{"formula": "Ni₃TeO₆", "sg": "R3", "case": "-2% biaxial strain in the (0001) plane", "xc": "r2SCAN meta-GGA", "direction-averaged hole mass mh (harmonic mean) [m0]": 3.653, "highest spin moment of any atom [μB]": 1.657, "strain energy per atom [meV per atom]": 9.260, "average in-plane normal stress (+ tensile, − compressive) [GPa]": -7.084, "experiment": "Ni3TeO6 (R3): ordered moment 1.93 μB (for Ni, taken as equal on the three Ni sites, at 1.5 K, by neutron diffraction, on a powder)"}
{"formula": "Ba₃Si₆N₂O₁₂", "sg": "P3̄", "case": "+2% uniaxial strain along [1-100]", "xc": "DFT (PBEsol)", "remark": "doubtful", "direction-averaged hole mass mh (harmonic mean) [m0]": 1.841}
{"formula": "ordered Cd₀.₅Zn₀.₅In₂O₄", "sg": "F4̄3m", "case": "at 20 GPa", "xc": "mBJ", "remark": "doubtful", "direction-averaged hole mass mh (harmonic mean) [m0]": 1.374}
{"formula": "TiSiC₂", "sg": "R3m", "xc": "DFT (PBE)", "direction-averaged hole mass mh (harmonic mean) [m0]": 1.426}
{"formula": "Pb₂SbNbO₆", "sg": "Amm2", "case": "+2.4% biaxial strain in the (001) plane", "xc": "DFT (PBEsol)", "direction-averaged hole mass mh (harmonic mean) [m0]": 0.463, "strain energy per atom [meV per atom]": 5.931, "average in-plane normal stress (+ tensile, − compressive) [GPa]": 2.694}
{"formula": "ZrSiC₂", "sg": "P6₃mc", "xc": "DFT (PBE)", "direction-averaged hole mass mh (harmonic mean) [m0]": 0.230}
{"formula": "Al3As2Sb", "sg": "I-4m2", "case": "+1.5% uniaxial strain along [001], other dimensions held", "xc": "DFT (PBE)", "direction-averaged hole mass mh (harmonic mean) [m0]": 0.188, "strain energy per atom [meV per atom]": 1.555, "axial stress under uniaxial loading (tensile positive) [GPa]": 1.363}
{"formula": "Mg₂PBr", "sg": "P6̄m2", "case": "+4.5% shear strain between [1-100] and [11-20]", "xc": "DFT (PBE)", "remark": "doubtful", "direction-averaged hole mass mh (harmonic mean) [m0]": 0.667}
{"formula": "ordered InTe₀.₂₅Se₀.₂₅S₀.₅", "case": "nanosheet, +1% uniaxial strain in its plane, at right angles to a shortest lattice vector", "xc": "GLLB-SC", "direction-averaged hole mass mh (harmonic mean) [m0]": 0.295}
{"formula": "Al₂GaN₃", "sg": "P3m1", "case": "+2% uniaxial strain along [0001]", "xc": "PBE+D3", "remark": "doubtful", "direction-averaged hole mass mh (harmonic mean) [m0]": 0.562}
{"formula": "ZnCdMgO₃", "sg": "P3m1", "xc": "DFT (PBE)", "remark": "doubtful", "direction-averaged hole mass mh (harmonic mean) [m0]": 1.095}
{"formula": "ZrAl₂PbO₆", "sg": "R32", "xc": "DFT (PBE)", "direction-averaged hole mass mh (harmonic mean) [m0]": 1.371}
{"formula": "ordered Ba₀.₅Sr₀.₅TiO₃", "sg": "Fm3̄m", "case": "+1.5% biaxial strain in the (001) plane, other dimensions held", "xc": "GLLB-SC", "remark": "doubtful", "direction-averaged hole mass mh (harmonic mean) [m0]": 1.269}
{"formula": "CdZn3S3Se", "sg": "Cm", "case": "+0.8% biaxial strain in the (001) plane", "xc": "DFT (PBE)", "direction-averaged hole mass mh (harmonic mean) [m0]": 0.355, "strain energy per atom [meV per atom]": 0.818, "average in-plane normal stress (+ tensile, − compressive) [GPa]": 0.727}
{"formula": "W2Se3Te", "sg": "P3m1", "case": "+1% biaxial strain in the (0001) plane", "xc": "r2SCAN meta-GGA", "direction-averaged hole mass mh (harmonic mean) [m0]": 0.897}
{"formula": "GeSiN₂O", "sg": "Cm", "case": "-3% uniaxial strain along [100], other dimensions held", "xc": "PBE+D3", "remark": "doubtful", "direction-averaged hole mass mh (harmonic mean) [m0]": 4.148}
{"formula": "SnAl₂SrO₆", "sg": "R32", "xc": "AM05", "remark": "doubtful", "direction-averaged hole mass mh (harmonic mean) [m0]": 2.203}
{"formula": "gamma-Si₃N₄", "case": "+1.5% biaxial strain in the (001) plane, other dimensions held", "xc": "r2SCAN meta-GGA", "remark": "doubtful", "direction-averaged hole mass mh (harmonic mean) [m0]": 0.758}
{"formula": "In₂HgS₄", "sg": "I4̄", "xc": "DFT (PBEsol)", "direction-averaged hole mass mh (harmonic mean) [m0]": 0.324}
{"formula": "h-BN", "case": "-2% biaxial strain in the (0001) plane", "xc": "DFT (PBE)", "remark": "doubtful", "direction-averaged hole mass mh (harmonic mean) [m0]": 1.039}
{"formula": "ordered Hf₀.₂₅Zr₀.₇₅O₂", "sg": "P4̄m2", "case": "-2.4% biaxial strain in the (001) plane", "xc": "DFT (PBE)", "remark": "doubtful", "direction-averaged hole mass mh (harmonic mean) [m0]": 1.207}
{"formula": "MnCaO₃", "sg": "I4/mcm", "xc": "DFT (PBEsol)", "remark": "doubtful", "direction-averaged hole mass mh (harmonic mean) [m0]": 2.570}
{"formula": "Al₃YN₄", "sg": "Pm3̄m", "xc": "DFT (PBE)", "direction-averaged hole mass mh (harmonic mean) [m0]": 0.411}
{"formula": "AlGaO₃", "sg": "R3", "case": "+1.5% biaxial strain in the (0001) plane", "xc": "DFT (PBE)", "remark": "doubtful", "direction-averaged hole mass mh (harmonic mean) [m0]": 2.381}
{"formula": "MgSn5O6", "sg": "P4mm", "case": "+1.5% biaxial strain in the (001) plane", "xc": "r2SCAN+rVV10", "direction-averaged hole mass mh (harmonic mean) [m0]": 1.417}
{"formula": "ZnHgS2", "sg": "P-4m2", "case": "on the lattice of CdHgS2", "xc": "DFT (PBEsol)", "remark": "doubtful: the gap is so narrow that the bands may be inverted", "direction-averaged hole mass mh (harmonic mean) [m0]": 0.084}
{"formula": "SrPbSc4O8", "sg": "Amm2", "xc": "DFT (PBE)", "direction-averaged hole mass mh (harmonic mean) [m0]": 1.735}
{"formula": "AlIn₃Sc₃N₇", "sg": "Cm", "xc": "DFT (PBE)", "direction-averaged hole mass mh (harmonic mean) [m0]": 0.736}
{"formula": "chalcopyrite InAgS₂", "sg": "I4̄2d", "case": "+3% biaxial strain in the (110) plane", "xc": "DFT (PBEsol)", "remark": "doubtful: the gap is so narrow that the bands may be inverted", "direction-averaged hole mass mh (harmonic mean) [m0]": 0.169}
{"formula": "ordered W₀.₅Mo₀.₅Se₀.₂₅Te₁.₇₅", "sg": "P3m1", "xc": "PW91", "direction-averaged hole mass mh (harmonic mean) [m0]": 1.348}
{"formula": "Ga4TeSe3", "sg": "P3m1", "xc": "PBE+D4", "direction-averaged hole mass mh (harmonic mean) [m0]": 0.145}
{"formula": "ordered In₀.₂₅Ga₀.₇₅S", "sg": "P3m1", "case": "on the lattice of InGa3Se4", "xc": "PBE+D3(BJ)", "remark": "doubtful", "direction-averaged hole mass mh (harmonic mean) [m0]": 0.566}